Calculated properties

formula & space group & case & theory & remark & result & expt. \\
\hline
SrMg2Pd & Cmcm & on the lattice of SrMg2Cu & PBEsol & doubtful: the k-mesh, or the interpolation on it, may be too coarse & DOS within ~0.2 eV of EF 0.625 states/eV per atom & - \\
Y₂CuAgO₄ & P6̄m2 & - & EV93 & - & computed direct gap Eg,dir 2.567 eV & - \\
vanadium diselenide & P3̄m1 & in the ferromagnetic phase & r2SCAN+D3(BJ) & doubtful & average volume per atom 20 Å3/atom & - \\
SnPtS₄ & Pma2 & - & PBE0 & - & computed band gap Eg 3.1 eV & - \\
rhodium & - & - & HISS & - & average volume per atom 13 Å3/atom & volume = 13.75 Å³/atom (diffraction) \\
Hg3Zn2Te5 & Cm & - & PBEsol & - & average volume per atom 32 Å3/atom & - \\
Zr₃W₂ & I4/mmm & -1.6% [001] uniaxial strain & r2SCAN & - & DOS within ~0.2 eV of EF 1.392 states/eV per atom; E(ε) − E(0) 1.083 meV/atom; σ_uniaxial (tensile > 0) -1.013 GPa & - \\
ZrTiV3Ni & R3m & - & PET-OMat-S (machine-learned potential) & - & compression modulus 143 GPa & - \\
FeRuGa & P1 & - & r2SCAN & doubtful: it includes the strain energy of another functional's geometry & energy relative to the Amm2 ordering 23.89 meV/atom & - \\
B4 magnesium selenide & - & -0.75% [112̄0] uniaxial strain & PBEsol & - & directionally averaged hole effective mass (harmonic mean) 0.562 m_e; E(ε) − E(0) 0.196 meV/atom; σ_uniaxial (tensile > 0) -0.309 GPa & - \\
RhCuAl2 & P4/mmm & - & WC & - & average volume per atom 13 Å3/atom & - \\
MnFePtNi5 & Amm2 & - & PBEsol & - & DOS within ~0.2 eV of EF 0.748 states/eV per atom; spin polarization near the Fermi level -28.46 %; maximum spin magnetic moment on a single atom 3.273 μB & - \\
CsRbCu₂SSe & Amm2 & - & PBEsol & - & average volume per atom 33 Å3/atom & - \\
Mg₆NiGa₂ & P6̄2m & - & r2SCAN & - & ρ 3.413 g/cm3; mean nearest-neighbour distance 2.758 Å; lattice parameter a 7.704 Å; c-axis lattice parameter 3.255 Å; average Ni-site bond length (11 nearest neighbors) 2.792 Å & - \\
In₆NP₄As & P3m1 & - & r2SCAN & - & E_f -0.2 eV per atom & - \\
AgTl5 & I4/mcm & - & PBEsol & - & C33 55.79 GPa; C44 5.60 GPa; Hill-averaged Poisson ratio 0.425; polycrystalline longitudinal elastic wave velocity vl 2.000 km s⁻¹; isotropic aggregate VS 0.722 km s⁻¹; Debye temperature ΘD from the average sound velocity 81.04 K & - \\
CsAuSe₂ & P4/mbm & pressure: 0.5 GPa & evGW0@r2SCAN & - & computed direct gap Eg,dir 2.728 eV & - \\
In₂AlPAs₂ & P3m1 & - & HSE12s & - & computed band gap Eg 1.2 eV & - \\
GaAl₆NAs₆ & Cm & cell parameters taken from GaAl₆NP₆ & r2SCAN & - & conduction-band effective mass 0.27 m_e & - \\
B₂SbAs & Cm & - & PBEsol0 & - & computed band gap Eg 1.9 eV & - \\
MnMo₃Ga₄ & P4/mmm & - & PBEsol & not the ground state & average volume per atom 14 Å3/atom & - \\
Y₆Si₂PTe₃ & C2/m & +2% isotropic strain within the (001) plane & PET-OMat-S (machine-learned potential) & - & average volume per atom 28 Å3/atom & - \\
Rh3Ni & P63/mmc & at 8 GPa & PBEsol & - & DOS within ~0.2 eV of EF 1.453 states/eV per atom; spin polarization near the Fermi level -10.57 %; maximum spin magnetic moment on a single atom 0.838 μB & - \\
Sc₄RhCo₃ & P4/mmm & - & MACE-MPA-0 (machine-learned potential) & - & average volume per atom 16 Å3/atom & - \\
Sc₂MnCdC & P4/mmm & - & PBEsol & not the ground state; doubtful & average volume per atom 16 Å3/atom & - \\
A15 V₃Sn & - & -0.5% isotropic strain within the (111) plane & r2SCAN-L & doubtful: the average over energy may be far from the value at the Fermi level itself, and can even change the other way & DOS within ~0.2 eV of EF 1.529 states/eV per atom & - \\
AgH₄C₂N₃Te₂ & P2₁/c & - & rVV10 & - & average volume per atom 16 Å3/atom & - \\
Zr5Rh4Co & P4/mmm & - & r2SCAN & - & computed band gap Eg 0.0 eV & - \\
MgNi₂Te₃ & P6₃22 & -1.6% isotropic strain within the (0001) plane & r2SCAN & - & lattice parameter a 6.988 Å; c-axis lattice parameter 5.870 Å; ρ 7.017 g/cm3; mean nearest-neighbour distance 2.713 Å; smallest first-neighbour distance of tellurium 2.673 Å; longest Te bond length in the first coordination shell 2.795 Å & - \\
Mg₃MnO₄ & Pmmm & +0.8% isotropic strain within the (010) plane & r2SCAN & - & average volume per atom 10 Å3/atom & - \\
WTa₄C₅ & R3m & - & PBEsol & - & average volume per atom 13 Å3/atom & - \\
delafossite LaCuO2 & R-3m & +3% biaxial strain in the (11-20) plane, other dimensions held & r2SCAN & doubtful & directionally averaged hole effective mass (harmonic mean) 2.213 m_e & - \\